HSE06+D3(BJ) predicts that CCl2F3I (space group Cmce) (+1.2% uniaxial strain along [001]) (remark: doubtful: the result may have an error that comes from the set-up or the analysis) has an electron effective mass of 3.32 m_e.
SevenNet-l3i5 (machine-learned potential) gives ThSi2-type YSi₂ (under biaxial strain of +0.5% in the (110) plane) an energy relative to the unstrained structure of 0.378 meV/atom and a mean in-plane stress σ∥ (positive = tensile) of 0.621 GPa.
RPA@r²SCAN predicts that SnIn₂Rh₂ (space group P3̄m1) has a heat of formation of -0.5 eV/atom.
PET-OMat-S (machine-learned potential) predicts that Al₂YInN₄ (space group P3m1) (under biaxial strain of +1.5% in the (0001) plane) has an energy relative to the unstrained structure of 4.250 meV/atom and a mean in-plane stress σ∥ (positive = tensile) of 3.170 GPa.
r2SCAN gives Cu₂Rb₂STe (space group Amm2) (under uniaxial strain of -3% in the [010] direction) an energy relative to the unstrained structure of 1.990 meV/atom and a σ_uniaxial (tensile > 0) of -0.575 GPa.
HSE06 gives CuAu-type InCuS₂ (under biaxial strain of +0.8% in the (001) plane) a strong optical absorption onset E_onset at 10 μm⁻¹ of 2.841 eV, a reflectance R at λ = 589 nm of 20.10 %, a real part of the complex refractive index at 589 nm of 2.611, an imaginary part of the refractive index at 589 nm of 0.178, a real part of the complex refractive index at 193 nm of 2.410 and an imaginary part of the refractive index at 193 nm of 1.435. In experiments on unstrained InCuS2 (chalcopyrite, I-42d), the refractive index is 2.6.
EV93 gives RbMnVF6 (space group P312) (on the lattice of KMnVF6) a largest local magnetic moment (spin contribution) of 4.564 Bohr magnetons.
mBJ predicts that CaAuAgO₂ (space group C2/c) (remark: doubtful) has an orientationally averaged effective hole mass (harmonic average) of 1.056 m_e.
HSE06 predicts that Cr2As (space group Fm-3m) (remark: not the ground state; doubtful) has a cell volume per atom of 20 A^3/atom. In experiments on Cr2As (P4/nmm), the volume is 13.64 Å³/atom (diffraction).
LDA gives Al₂CuNi (space group Imm2) an average DOS within approximately ±0.2 eV of the Fermi level of 0.384 states/eV per atom and an average Fermi velocity of 6.537 10⁵ m/s.
r2SCAN predicts that CrAs (space group I41md) has a reflectance R at λ = 589 nm of 43.16 %, a real part of the complex refractive index at 589 nm of 3.364, a real part of the complex refractive index at 193 nm of 1.120 and an imaginary part of the refractive index at 193 nm of 2.149.
PBEsol gives Hf₃Ca₄O₁₀ (space group I4/mmm) a heat of formation of -3.3 eV/atom.
WC predicts that Sb₂S₂Te (space group I4/mmm) has a theoretical band gap of 0.0 eV.
r²SCAN+rVV10 gives Pb2NiO3F (space group P4/nmm) a magnetic moment of 0.1 μ_B/atom.
MACE-MPA-0 (machine-learned potential) gives NiNbTiSi₃ (space group Amm2) a bulk modulus B of 161 GPa.
PBEsol gives LiHf2Cl6 (space group P-31m) a cell volume per atom of 21 A^3/atom.